HSE predicts that Mg2ZnO3 (Pnma) has a theoretical smallest valence-to-conduction band separation at the same k-point of 4.46 eV. HSE gives tetragonal Ba2Sr2GeTe2 (I-4) a theoretical smallest valence-to-conduction band separation at the same k-point of 1.26 eV and a theoretical fundamental gap including spin–orbit effects of 1.19 eV. HSEsol predicts that trigonal SrCa2F6 (P-3m1) has a theoretical smallest valence-to-conduction band separation at the same k-point of 9.39 eV, a density of 3.72 g/cm³ and an energy above the convex hull of competing phases of 12 meV/atom. HSE predicts that tetragonal BiGaO3 (P4mm) has a theoretical smallest valence-to-conduction band separation at the same k-point of 3.80 eV. HSE predicts that monoclinic Cu2HgSiSe3S (Cm) has a theoretical smallest valence-to-conduction band separation at the same k-point of 1.08 eV and a theoretical fundamental gap including spin–orbit effects of 1.04 eV. HSE gives orthorhombic K2MgO2 (Ibam) a theoretical smallest valence-to-conduction band separation at the same k-point of 4.55 eV, a density of 2.63 g/cm³ and an energy above the convex hull of competing phases of 1 meV/atom. HSE predicts that triclinic LiCaLaWO6 (P-1) has a theoretical smallest valence-to-conduction band separation at the same k-point of 4.83 eV. As measured, PbTiO3 (macedonite, tetragonal, P4mm) has a density of 7.82 g/cm³ (natural mineral). HSE gives PbTiO3 (R-3) a theoretical smallest valence-to-conduction band separation at the same k-point of 4.17 eV, a theoretical fundamental gap including spin–orbit effects of 3.42 eV, a density of 5.45 g/cm³ and an energy above the convex hull of competing phases of -29 meV/atom. HSE predicts that Cs2GeTe3 (C2/m) has a theoretical smallest valence-to-conduction band separation at the same k-point of 1.53 eV and a theoretical fundamental gap including spin–orbit effects of 1.33 eV. HSE predicts that orthorhombic BaYAgTe3 (Cmcm) has a theoretical smallest valence-to-conduction band separation at the same k-point of 1.68 eV and a theoretical fundamental gap including spin–orbit effects of 1.09 eV. r2SCAN+U gives orthorhombic K2NiO3 (Pnma) a theoretical smallest valence-to-conduction band separation at the same k-point of 2.00 eV. HSE gives orthorhombic Na2TiAs2 (Ibam) a theoretical smallest valence-to-conduction band separation at the same k-point of 0.83 eV. HSE predicts that hexagonal Ca2PtO4 (P-62m) has a theoretical smallest valence-to-conduction band separation at the same k-point of 2.96 eV. HSE gives tetragonal BaUSiO6 (P42/m) a theoretical smallest valence-to-conduction band separation at the same k-point of 4.09 eV. r²SCAN gives NaCu3S2 (I-42d) a theoretical smallest valence-to-conduction band separation at the same k-point of 1.38 eV. HSE predicts that NaSr2GdSn12O16 (Pm) has a theoretical smallest valence-to-conduction band separation at the same k-point of 2.34 eV. HSE predicts that orthorhombic BaSi2O5 has a theoretical smallest valence-to-conduction band separation at the same k-point of 6.84 eV. In the lab, CuInSeS (alloy, I-42d) shows a band gap of 1.2 eV. HSE predicts that orthorhombic CuInSeS (I212121) has a theoretical smallest valence-to-conduction band separation at the same k-point of 0.98 eV and a theoretical fundamental gap including spin–orbit effects of 0.94 eV. Experimentally, Bi2O3 (β, tetragonal, P-421c) has a band gap of 2.58 eV. r2SCAN+rVV10 predicts that monoclinic Bi2O3 has a theoretical smallest valence-to-conduction band separation at the same k-point of 2.73 eV. HSE predicts that orthorhombic LaWB4 (Pbam) has a theoretical smallest valence-to-conduction band separation at the same k-point of 0.50 eV. In experiments on PbO (P4/nmm), the smallest direct gap is 2.84 eV (300 K, optical absorption). In experiments on PbO (phase not stated), the density is 9.3 g/cm³. HSE gives tetragonal PbO (I41/a) a theoretical smallest valence-to-conduction band separation at the same k-point of 3.24 eV, a density of 7.32 g/cm³ and an energy above the convex hull of competing phases of 38 meV/atom. HSE gives cubic Lu2Ge2O7 a theoretical smallest valence-to-conduction band separation at the same k-point of 5.50 eV, a theoretical fundamental gap including spin–orbit effects of 5.29 eV, a density of 8.53 g/cm³ and an energy above the convex hull of competing phases of 6 meV/atom. As measured, La2Mo3O12 (C2/c) has a band gap of 3.6 eV (crystalline La2Mo3O12 with isolated MoO4 tetrahedra, powder, diffuse reflectance) and a density of 4.77 g/cm³ (289 K). HSE predicts that monoclinic La2Mo3O12 (C2/c) has a theoretical smallest valence-to-conduction band separation at the same k-point of 5.26 eV, a density of 4.82 g/cm³ and an energy above the convex hull of competing phases of 21 meV/atom. HSE predicts that orthorhombic Ba2Ge5N8 (Pmn21) has a theoretical smallest valence-to-conduction band separation at the same k-point of 3.45 eV and a theoretical fundamental gap including spin–orbit effects of 3.45 eV.